First-principles data

[rev-vdW-DF2] niobium pentoxide [P-1], at a pressure of 4 GPa: reciprocal of the direction-averaged inverse hole effective mass = 1.934 m_e
[HSE06 hybrid DFT] Lu2CuO4 [I4/mmm]: formation energy per atom = -2.68 eV per atom
[vdW-DF2] TiNi3SiGe [P-6m2]: calculated energy gap = 0.00 eV
[RPA@r²SCAN] GeHfO3 [R3m]: formation energy per atom = -2.63 eV per atom
[r2SCAN meta-GGA] Sc2FeAlC [P4/mmm], at a pressure of 3 GPa: cell volume per atom = 14.7 Å^3/atom
[r2SCAN meta-GGA] Sc2TeSe [R3m], R3m order with 55% unlike pairs: cell volume per atom = 22.9 Å^3/atom
[r2SCAN meta-GGA] AlB2-type tantalum diboride: cell volume per atom = 9.1 Å^3/atom [experiment: volume 8.90 Å³/atom (diffraction)]
[r²SCAN+rVV10] CoCu3Al3 [R3m]: calculated energy gap = 0.00 eV
[r2SCAN meta-GGA] Nb2MnPd9 [P4/mmm]: elastic stiffness coefficient c13 = 148.8 GPa, elastic stiffness coefficient c33 = 268.4 GPa, elastic stiffness coefficient c44 = 105.7 GPa, maximum local spin moment = 4.427 Bohr magnetons, Hill-averaged Poisson ratio = 0.304, polycrystalline longitudinal elastic wave velocity vl = 5.306 km s⁻¹
[r2SCAN meta-GGA] ZrMn6Ge6 [P6/mmm], 120-degree spin ordering (remark: doubtful): cell volume per atom = 15.1 Å^3/atom [experiment: ZrMn6Ge6 (P6/mmm): volume 14.27 Å³/atom (diffraction)]
[DFT (PBEsol)] Ni3Sn2Sb [P4/mmm] (remark: doubtful): n at 589 nm = 2.839
[DFT (PBEsol)] Mg2ZrTaN4 [Imma], ordering with Imma symmetry, 46% of pairs unlike: formation energy per atom = -1.35 eV per atom